Computed values

Calculations on TiCuAgF8 in P3m1 (at 12 GPa) with r2SCAN yield a cell length a of 6.135 angstrom, a lattice parameter c of 3.929 angstrom, a mass per unit volume of 4.815 g/cm^3, a mean nearest-neighbour (NN) spacing of 1.884 angstrom, a minimum distance from F to its nearest neighbors of 1.836 angstrom and a maximum first-shell bond length around fluorine of 1.968 angstrom.
Calculations on cubic Laves phase YCo2 with PBEsol yield a cell length a of 7.042 angstrom, a mass per unit volume of 7.864 g/cm^3 and a mean nearest-neighbour (NN) spacing of 2.633 angstrom. As measured, it has a = 7.197 Å (powder XRD).
With r2SCAN, we obtain for monoclinic Hf2TiWNi2Si6 in Cm a cell length a of 7.373 angstrom, a b-axis lattice constant of 7.247 angstrom, a lattice parameter c of 6.886 angstrom, a mass per unit volume of 8.191 g/cm^3, a mean nearest-neighbour (NN) spacing of 2.490 angstrom and a β (conventional cell) of 105.5 deg.
With r2SCAN+D3(BJ), we obtain for monoclinic C26H12Br4GaS14 in P21/m (-1.6% (001) biaxial strain) a cell length a of 6.891 angstrom, a b-axis lattice constant of 34.78 angstrom, a lattice parameter c of 7.652 angstrom, a mass per unit volume of 2.171 g/cm^3, a mean nearest-neighbour (NN) spacing of 1.424 angstrom and a minimum distance from Br to its nearest neighbors of 2.330 angstrom. In the lab, C26H12Br4GaS14 (P21/m) shows a = 7.073, b = 35.602, c = 7.661 Å (single crystal, 298.1 K, single-crystal X-ray diffraction, on the paper's own axes).
With HSE06, we obtain for monoclinic Cd2Zn4S2TeSe3 in Cm (under uniaxial strain of -1% in the [001] direction) a cell length a of 21.40 angstrom, a b-axis lattice constant of 4.146 angstrom, a lattice parameter c of 7.074 angstrom, a mass per unit volume of 5.119 g/cm^3, a mean nearest-neighbour (NN) spacing of 2.446 angstrom and a minimum distance from Se to its nearest neighbors of 2.453 angstrom.
With HSE06, we obtain for tetragonal LaLuAl2O6 in P4/mmm (under 6 GPa) a cell length a of 3.688 angstrom, a lattice parameter c of 7.368 angstrom, a mass per unit volume of 7.687 g/cm^3, a mean nearest-neighbour (NN) spacing of 1.983 angstrom, a minimum distance from Lu to its nearest neighbors of 2.564 angstrom and a maximum first-shell bond length around lutetium of 2.608 angstrom.
With r2SCAN, we obtain for monoclinic Ag2InSeS2 in Cc (+2% (001) biaxial strain) a cell length a of 7.334 angstrom, a b-axis lattice constant of 12.78 angstrom, a lattice parameter c of 6.992 angstrom, a mass per unit volume of 5.164 g/cm^3, a mean nearest-neighbour (NN) spacing of 2.505 angstrom and a minimum distance from Ag to its nearest neighbors of 2.479 angstrom.
Calculations on orthorhombic CuNCO in Cmcm (under 8 GPa) with HSE06+D3 yield a cell length a of 3.266 angstrom, a b-axis lattice constant of 10.20 angstrom, a lattice parameter c of 5.072 angstrom, a mass per unit volume of 4.152 g/cm^3, a mean nearest-neighbour (NN) spacing of 1.384 angstrom and a mean bond length between the Cu site and its 2 nearest neighbours of 1.959 angstrom.
With r2SCAN, we obtain for Tl4O5Te in I4/m a cell length a of 9.665 angstrom, a lattice parameter c of 3.961 angstrom, a mass per unit volume of 9.200 g/cm^3 and a mean nearest-neighbour (NN) spacing of 2.188 angstrom.
With r2SCAN, we obtain for tetragonal Ag2Bi2ZrO4Se2 in I4/mmm (+1.5% (001) biaxial strain) a cell length a of 3.890 angstrom, a lattice parameter c of 24.63 angstrom, a mass per unit volume of 8.440 g/cm^3, a mean nearest-neighbour (NN) spacing of 2.475 angstrom, a minimum distance from O to its nearest neighbors of 2.303 angstrom and a maximum first-shell bond length around oxygen of 2.750 angstrom.
Calculations on orthorhombic Cr3B4 in Immm with r2SCAN yield a cell length a of 2.901 angstrom, a b-axis lattice constant of 2.927 angstrom, a lattice parameter c of 12.98 angstrom, a mass per unit volume of 6.003 g/cm^3, a mean nearest-neighbour (NN) spacing of 1.919 angstrom and a minimum distance from B to its nearest neighbors of 1.724 angstrom. In the lab, it shows a = 2.952, b = 2.986, c = 13.02 Å (diffraction, on the paper's own axes) and a density of 5.76 g/cm³ (theoretical density).
Calculations on rhombohedral Si7C5Ge2 in R3m with r2SCAN+rVV10 yield a cell length a of 3.026 angstrom, a lattice parameter c of 70.11 angstrom, a mass per unit volume of 3.601 g/cm^3, a mean nearest-neighbour (NN) spacing of 1.957 angstrom, a minimum distance from C to its nearest neighbors of 1.856 angstrom and a maximum first-shell bond length around carbon of 1.904 angstrom.
With r2SCAN, we obtain for rock-salt TiC in Fm-3m a cell length a of 4.333 angstrom, a mass per unit volume of 4.889 g/cm^3, a mean nearest-neighbour (NN) spacing of 2.167 angstrom, a minimum distance from C to its nearest neighbors of 2.167 angstrom and a maximum first-shell bond length around carbon of 2.167 angstrom. As measured, TiC (Fm-3m) has a = 4.329 Å (face-centred cubic) and a density of 4.93 g/cm³ (fcc).
Calculations on rhombohedral InGa6As3Sb4 in R3m (-2% (0001) biaxial strain) with r2SCAN yield a cell length a of 4.160 angstrom, a lattice parameter c of 73.67 angstrom, a mass per unit volume of 5.618 g/cm^3, a mean nearest-neighbour (NN) spacing of 2.544 angstrom, a minimum distance from Ga to its nearest neighbors of 2.451 angstrom and a maximum first-shell bond length around gallium of 2.660 angstrom.
Calculations on SnHgZn2S4 in I-42m (-2% biaxial strain in the (001) plane) with HSE06 yield a cell length a of 5.589 angstrom, a lattice parameter c of 12.31 angstrom, a mass per unit volume of 4.993 g/cm^3, a mean nearest-neighbour (NN) spacing of 2.441 angstrom, a minimum distance from Zn to its nearest neighbors of 2.367 angstrom and a maximum first-shell bond length around zinc of 2.367 angstrom.
With r2SCAN, we obtain for cubic RuPtP in F-43m a cell length a of 5.573 angstrom, a mass per unit volume of 12.55 g/cm^3 and a mean nearest-neighbour (NN) spacing of 2.413 angstrom.
Calculations on trigonal HfPt2Se5Te in P3m1 (+0.75% (0001) biaxial strain) with r2SCAN+rVV10 yield a cell length a of 3.787 angstrom, a lattice parameter c of 17.00 angstrom, a mass per unit volume of 8.581 g/cm^3, a mean nearest-neighbour (NN) spacing of 2.593 angstrom, a minimum distance from Hf to its nearest neighbors of 2.654 angstrom and a maximum first-shell bond length around hafnium of 2.871 angstrom.
Calculations on cubic Sr2MnReO6 in Fm-3m with r2SCAN (remark: doubtful) yield a cell length a of 7.920 angstrom, a mass per unit volume of 6.851 g/cm^3, a mean nearest-neighbour (NN) spacing of 2.122 angstrom, a minimum distance from Sr to its nearest neighbors of 2.800 angstrom and a maximum first-shell bond length around strontium of 2.800 angstrom.
With PBEsol, we obtain for orthorhombic lithium hydrosulfide (LiHS) in Pmc21 a cell length a of 6.105 angstrom, a b-axis lattice constant of 3.864 angstrom, a lattice parameter c of 7.724 angstrom, a mass per unit volume of 1.459 g/cm^3 and a mean nearest-neighbour (NN) spacing of 1.726 angstrom. In experiments on LiHS (Pmc21), a = 6.149, b = 3.938, c = 7.834 Å (diffraction, on the paper's own axes). In experiments on LiHS (P42/mmc), the density is 1.38 g/cm³.
With r2SCAN, we obtain for Ta2Se3 in P21/m (+1.5% biaxial strain in the (100) plane) a cell length a of 6.583 angstrom, a b-axis lattice constant of 3.477 angstrom, a lattice parameter c of 9.410 angstrom, a mass per unit volume of 9.569 g/cm^3, a mean nearest-neighbour (NN) spacing of 2.578 angstrom and a minimum distance from Se to its nearest neighbors of 2.513 angstrom. In experiments on Ta2Se3 (P21/m), a = 6.495, b = 3.408, c = 9.206 Å (cell quoted from ICSD 42982, on the paper's own axes). In experiments on unstrained Ta2Se3 (Mo2S3 type, P21/m), the density is 10.04 g/cm³ (X-ray density, X-ray diffraction).
Calculations on C8H6N2O2Te4 in P-1 (-3% biaxial strain in the (010) plane) with r2SCAN+D3(BJ) yield a cell length a of 4.115 angstrom, a b-axis lattice constant of 6.950 angstrom, a lattice parameter c of 11.20 angstrom, a mass per unit volume of 3.638 g/cm^3, a mean nearest-neighbour (NN) spacing of 1.364 angstrom and a minimum distance from Te to its nearest neighbors of 2.037 angstrom.
Calculations on C10H6S2 in P-1 (at 1.5 GPa) with HSE06+D3 yield a cell length a of 5.621 angstrom, a b-axis lattice constant of 7.366 angstrom, a lattice parameter c of 9.361 angstrom, a mass per unit volume of 1.677 g/cm^3, a mean nearest-neighbour (NN) spacing of 1.218 angstrom and a minimum distance from S to its nearest neighbors of 1.715 angstrom.
With r2SCAN, we obtain for trigonal LiYbAg2Sb2 in P-3m1 (-1.5% (0001) biaxial strain) a cell length a of 4.521 angstrom, a lattice parameter c of 7.408 angstrom, a mass per unit volume of 8.097 g/cm^3, a mean nearest-neighbour (NN) spacing of 2.846 angstrom, a minimum distance from Li to its nearest neighbors of 2.787 angstrom and a maximum first-shell bond length around lithium of 2.787 angstrom.
Calculations on tetragonal SrPd2SnP in I4mm (-2.4% (001) biaxial strain) with r2SCAN yield a cell length a of 4.348 angstrom, a lattice parameter c of 10.72 angstrom, a mass per unit volume of 7.380 g/cm^3, a mean nearest-neighbour (NN) spacing of 2.657 angstrom, a minimum distance from Sn to its nearest neighbors of 2.661 angstrom and a maximum first-shell bond length around tin of 2.690 angstrom.